First-principles data

According to PBEsol, trigonal As$_{2}$EuMg$_{2}$ in P$\bar{3}$m1 (-1% biaxial strain in the (0001) plane) (remark: without LO-TO splitting) has a top zone-centre optical mode of 282 1/cm.

At the PBEsol level, orthorhombic MoSi$_{2}$Ti$_{3}$ in Fmm2 shows a speed of sound (longitudinal, polycrystalline) of 7.708 km/s, a shear sound speed (polycrystalline) of 4.571 km/s and a Debye temperature from elastic wave velocities of 614.2 K.

According to PBEsol, monoclinic AsScSe$_{3}$ in P2$_{1}$/m has a direction-averaged hole mass m$_{h}$ (harmonic mean) of 0.501 m₀, a Voigt–Reuss–Hill shear modulus of 21.13 GPa, a Young's modulus (Voigt–Reuss–Hill average) of 53.50 GPa, a Hill-averaged Poisson ratio of 0.266 and a speed of sound (longitudinal, polycrystalline) of 3.648 km/s.

At the HSE06 level, ZnSn2 in Fm-3m shows a wavenumber of the lowest-lying optical phonon at the Brillouin zone centre (negative if imaginary) of 55.19 1/cm.

At the evGW0@r2SCAN level, Ba3In4O9 in R-3 shows a theoretical minimum direct band gap of 3.121 eV.

At the PET-OMAD-S (machine-learned potential) level, orthorhombic Ba$_{2}$SSe$_{3}$Te$_{2}$ in Fmm2 shows an atomic volume of 29.5 Å³/atom.

According to PBEsol, orthorhombic NbW$_{3}$ in Immm has a shear sound speed (polycrystalline) of 2.791 km/s and a Debye temperature from elastic wave velocities of 367.9 K.

According to MACE-MPA-0 (machine-learned potential), monoclinic CMo$_{2}$N$_{3}$Ta$_{2}$ in Pm has a bulk modulus of 363 GPa.

At the PBEsol+DMFT level, hexagonal La$_{2}$NiSb$_{2}$Zn in P$\bar{6}$m2 shows a largest paramagnetic-state d-shell local moment at long times of 0.091 μ_B, a max. instantaneous d moment of 0.972 μ_B and a quasiparticle mass renormalization of 1.118.

At the optB88-vdW level, orthorhombic GeLaRhY in Amm2 (remark: doubtful: it includes the strain energy of another functional's geometry) shows a formation enthalpy of -0.84 eV atom⁻¹.

At the WC level, KAu in Fm-3m shows a theoretical minimum direct band gap of 2.334 eV.

At the PBEsol level, tetragonal BiLiO$_{6}$Ti$_{2}$ in P4mm (remark: doubtful) shows an effective mass of electrons of 0.96 m₀.

At the PBEsol level, LiCuHfBr6 in R3 (remark: doubtful: two programs disagree under PBEsol) shows a Hill-averaged Poisson ratio of 0.253.

According to r2SCAN+rVV10, Sr2LaTaO6 in R-3 has an effective mass of electrons of 0.70 m₀.

According to HSE06, orthorhombic NTa in Cmcm has an atomic volume of 10.6 Å³/atom. Measurements on NTa (P6/mmm) find a volume of 11.28 Å³/atom (diffraction).

At the HSE06 level, rhombohedral Ba$_{2}$Mn$_{2}$O$_{8}$Sr in R$\bar{3}$m (+1.5% biaxial strain in the (0001) plane, other dimensions held) shows a wavenumber of the lowest-lying optical phonon at the Brillouin zone centre (negative if imaginary) of -48.38 1/cm.